Simulation summary

We ran r²SCAN+D3(BJ) on Cr1 Si1 Te3 in No. 148 and found that its magnetization M is 0.60 μ_B/atom. Measurements on it find a saturation moment per atom of 0.6 μB (layered van der Waals honeycomb, single crystal, 2 K, isothermal magnetization).

When cinnabar-type CdTe is calculated with HSE06@PBE, the calculated VBM–CBM gap is 0.84 eV. Experimentally, CdTe (F-43m) has a band gap of 1.49 eV (300 K).

We ran PBEsol on a neutral single vacancy in 3R graphite (C) (32-atom cell, μi = μi(pure element)) (remark: doubtful: it includes the strain energy of another functional's geometry) and found that its formation enthalpy is 8.12 eV. As measured, C (graphite, P63/mmc) has a vacancy formation energy of 7 eV (experimental estimate).

We ran optB88-vdW on an ordered Ga0.2Al0.8As(010) slab in No. 8 (film 8.0 angstroms in thickness) and found that its electron affinity is 4.21 eV.

We ran HSE06@PBE on a two-dimensional crystal of Pt2 S6 Sn1 in No. 162 (1 monolayer) and found that its ionization potential (IP) is 7.04 eV.

When an As2 W1(100) slab in No. 12 (film 15.8 angstroms in thickness) is calculated with PBEsol, the specific surface energy is 1.37 J/m^2.

We ran PBE+D3(BJ) on a two-dimensional crystal of O3 Sn2 Zn1 in No. 11 (1 monolayer) and found that its ΔEf is -1.16 eV per atom.

We ran PW91 on the (100) surface of Co2CSe in Pmn21 (8.3 Å film) and found that its density of states within about 0.2 eV of the Fermi energy is 0.531 states/eV per atom.